Q: What does r2SCAN+D3(BJ) give for cubic C4H6AuF6N2P in Pa-3, No. 205 (-2% [110] uniaxial strain)?
A: The uniaxial stress, positive in tension is -0.375 GPa.

Task: estimate the r2SCAN meta-GGA result for trigonal ordered Sn0.375Ge0.25Si0.375 in P3m1, No. 156 (at 1 gigapascals).
Answer: change in volume -1.565 %

Q: What does r2SCAN meta-GGA give for Zr2PbP in P63/mmc (-0.5% biaxial strain in the (10-10) plane)?
A: The volume is 21.8 Å³ per atom.

Q: What does DFT (PBEsol) give for monoclinic palladium platinum carbide Pd2PtC2 in C2, No. 5 ((010) biaxial strain, ε∥ = -4.5%, ε⊥ = 0)?
A: The density of states within about 0.2 eV of the Fermi level is 0.376 states/eV per atom, the energy relative to the unstrained cell is 82.27 meV/atom and the mean in-plane stress, positive in tension is -26.95 GPa.

Task: estimate the DFT (PBEsol) result for Fe2Ge4SeTe5 in C2/m.
Answer: density of states within about 0.4 eV of the Fermi level 0.583 states/eV per atom, spin polarisation near the Fermi level -35.53 % and largest spin moment on one atom 2.769 μB

Q: What does rVV10 give for triclinic C4H16B5NO11 in P1, No. 1 (-0.75% (001) biaxial strain) (remark: doubtful: the cell isn't fully relaxed)?
A: The hole mass (harmonic mean over directions) is 7.639 m_e, the energy relative to the unstrained cell is 0.123 meV/atom and the mean in-plane stress, positive in tension is -0.216 GPa.

Q: What does HSEsol give for KTaO3 in Pm-3m (-1% biaxial strain in the (110) plane)?
A: The theoretical smallest direct gap is 4.032 eV.
When unstrained KTaO3 (Pm-3m) is measured, the smallest direct gap is 4.35 eV (single crystal, spectroscopic ellipsometry).

Task: estimate the r2SCAN meta-GGA result for monoclinic Si3Se4 in C2/m, No. 12.
Answer: volume 21.1 Å³ per atom

Q: What does DFT (PBEsol) give for Pt4Au2Se3S3 in P3m1?
A: The energy of formation is -0.29 eV per atom.

Q: What does DFT (PBEsol) give for cubic intermetallic CdIn7 in Fm-3m, No. 225 (remark: doubtful)?
A: The density of states within about 0.2 eV of the Fermi level is 0.362 states/eV per atom.

Q: What does DFT-LDA give for trigonal intermetallic In2PdAu3Sn3 in P3m1, No. 156 (remark: doubtful: it includes the strain energy of another functional's geometry)?
A: The energy of formation is -0.20 eV per atom.

Task: estimate the optPBE-vdW result for AlNbO4 in P21212 (+0.5% biaxial strain in the (100) plane).
Answer: energy relative to the unstrained cell 0.470 meV/atom and mean in-plane stress, positive in tension 1.681 GPa

Q: What does DFT (PBEsol) give for trigonal chromium bismuth telluride Cr2BiTe6 in P-31m, No. 162?
A: The density of states within about 0.2 eV of the Fermi level is 0.539 states/eV per atom, the spin polarisation near the Fermi level is -4.22 % and the largest spin moment on one atom is 2.622 μB.

Q: What does HSE06 hybrid DFT give for SrPbGe2O6 in Fm-3m (-0.75% uniaxial strain along [111])?
A: The lattice constant a is 7.623 Å, the density is 8.038 g/cm³, the mean distance to the nearest neighbour is 2.062 Å, the shortest distance from O to its first shell of neighbours is 1.906 Å, the longest distance from O to its first shell of neighbours is 1.906 Å and the mean transverse strain is 0.136 %.

Task: estimate the rMS-RPBEl result for tetragonal niobium chromium nitride NbCrN in P4/nmm, No. 129 (+0.5% [110] uniaxial strain).
Answer: volume 11.1 Å³ per atom
Experimentally, unstrained NbCrN (P4/nmm) has a volume of 11.36 Å³/atom (diffraction).

Q: What does r2SCAN+rVV10 give for cubic intermetallic Au2CuSn in Fm-3m, No. 225?
A: The density of states within about 0.2 eV of the Fermi level is 0.257 states/eV per atom and the mean Fermi velocity is 9.832 10⁵ m/s.

Q: What does WC give for NaBa2O6I in Fm-3m?
A: The volume is 14.7 Å³ per atom.

Q: What does HSE06 hybrid DFT give for cubic tungsten thallium chloride WTlCl6 in F-43m, No. 216?
A: The theoretical band gap is 0.00 eV.

Task: estimate the DFT (PBEsol) result for orthorhombic intermetallic WNi in Pmma, No. 51.
Answer: energy of formation 0.01 eV per atom

Task: estimate the DFT-LDA result for hexagonal calcium mercury germanide CaHgGe in P6_3/mmc, No. 194.
Answer: volume 22.6 Å³ per atom

Task: estimate the r2SCAN meta-GGA result for Ruddlesden–Popper Sr4Cr3O10 (-1.6% (001) biaxial strain) (remark: not the ground state).
Answer: theoretical band gap 0.00 eV

Task: estimate the r2SCAN meta-GGA result for orthorhombic intermetallic ZrTi2Pd5 in Imm2, No. 44.
Answer: lattice constant a 4.728 Å, lattice constant b 4.731 Å, lattice constant c 23.05 Å, density 9.264 g/cm³ and mean distance to the nearest neighbour 2.690 Å

Q: What does HSE06 hybrid DFT give for hexagonal palladium bismuth telluride Pd2BiTe in P-6m2, No. 187?
A: The elastic Debye temperature is 189.7 K.

Q: What does WC give for tetragonal Ag2MgSiO4 in I-4, No. 82 (at 6 gigapascals)?
A: The theoretical band gap is 0.68 eV.